Simulation summary

[hybrid DFT (HSE06)] K3LaBr6 in C2/m: calculated band-gap energy = 5.5 eV
[hybrid DFT (HSE06)] KLiO₂ (potassium lithium oxide) in P6₃/mmc: calculated band-gap energy = 3.4 eV
[DFT (LDA)] In4GaP2Sb3 in R3m, on the lattice of In4GaAs2Sb3: calculated band-gap energy = 0.0 eV
[Hartree-Fock] SrTiO3 in Imma (remark: doubtful): calculated band-gap energy = 12.2 eV; vs expt.: SrTiO3 (Pm-3m): band gap 3.2 eV (bulk)
[hybrid DFT (HSE06)] LaGaSi₂ (lanthanum gallium silicide) in P-3m1, lattice parameters set to LaAlSi₂ values: calculated band-gap energy = 0.0 eV
[DFT-PBEsol] Cd2STe in P-4m2: calculated band-gap energy = 0.4 eV
[AM05] Ga3B4P7 in I-4m2, at 3 GPa: calculated band-gap energy = 0.3 eV
[HSEsol] AlBN₂ in P-4m2: calculated band-gap energy = 4.3 eV
[HSE12] La₂NiO₂ (lanthanum nickel oxide) in I4/mmm: calculated band-gap energy = 0.0 eV
[HSEsol] SrCuAsF in P4/nmm, +2.25% shear strain between [100] and [001]: calculated band-gap energy = 0.0 eV
[DFT-PBEsol] MgHg3S3Te in Pmn21: calculated band-gap energy = 0.3 eV
[HSEsol] HfZrRu₂Sb₂ (hafnium zirconium ruthenium antimonide) in P-4m2, ε_[110] = +2.4%, uniaxial: calculated band-gap energy = 0.0 eV
[DFT (LDA)] MoTaNbC₃ (molybdenum tantalum niobium carbide) in P-3m1: calculated band-gap energy = 0.0 eV
[PBEsol+DMFT] Ta₂Mo₂S₇Se in P3m1: calculated band-gap energy = 0.0 eV
[optB88-vdW] LuAuGe in P63mc, -1% uniaxial strain along [1-100]: calculated band-gap energy = 0.0 eV
[MN12-SX] KLiBe2P2 in P-3m1: calculated band-gap energy = 2.1 eV
[DD-RSH-CAM] InPS₄ in I-4, ε_[001] = +1%, uniaxial: calculated band-gap energy = 4.0 eV; vs expt.: unstrained InPS4 (I-4): band gap 3.44 eV
[optB86b-vdW] intermetallic WRu₂Ni in P4/mmm, ε_[001] = +2%, uniaxial: calculated band-gap energy = 0.0 eV
[DFT (r2SCAN)] intermetallic Hf₂RhCu₃ in P4mm, at 4 GPa: calculated band-gap energy = 0.0 eV
[DFT (r2SCAN)] TaIr5 in P2/m: calculated band-gap energy = 0.0 eV
[DFT (r2SCAN)] CsCdAs (cesium cadmium arsenide) in C2/m, lattice parameters set to CsZnAs values: calculated band-gap energy = 0.7 eV
[hybrid DFT (HSE06)] intermetallic RuAl₂ in I4/mmm (remark: doubtful): calculated band-gap energy = 0.5 eV; vs expt.: RuAl2 (Fddd): band gap 0.3 eV (polycrystal, 95% dense, Arrhenius fit of resistivity above 500 K)
[DFT-PBEsol] intermetallic V₃Cr₅ in P4/mmm: calculated band-gap energy = 0.0 eV
[r2SCAN+SOC] intermetallic Ba₂Au₂Sn in Immm, biaxial ε_∥ = +1.5%, (100) plane: calculated band-gap energy = 0.0 eV
[DFT (r2SCAN)] intermetallic NiAl₇ in Fm-3m: calculated band-gap energy = 0.0 eV
[HSE12] GaAlS₂Se in Cm, biaxial ε_∥ = +0.5%, (100) plane: calculated band-gap energy = 3.3 eV
[TASK] Al₃P₂As in P-4m2, at 3 GPa: calculated band-gap energy = 2.2 eV
[RS-DDH] SrLi₂GeS₂Se₂ in C2, biaxial ε_∥ = +2%, (001) plane: calculated band-gap energy = 3.0 eV
[DFT (LDA)] GaAl₂As₃ (gallium aluminum arsenide) in P3m1, biaxial ε_∥ = +2%, (10-10) plane: calculated band-gap energy = 0.8 eV
[SOGGA] MoTi₃CN in Amm2: calculated band-gap energy = 0.0 eV
[hybrid DFT (HSE06)] KNa₂P (potassium sodium phosphide) in Pmmn, biaxial ε_∥ = +0.75%, (001) plane: calculated band-gap energy = 0.9 eV
[DD-r2SCANH] In₂GaP₃ (indium gallium phosphide) in I-4m2, biaxially strained by -2.25% in the (001) plane, cell otherwise fixed: calculated band-gap energy = 1.9 eV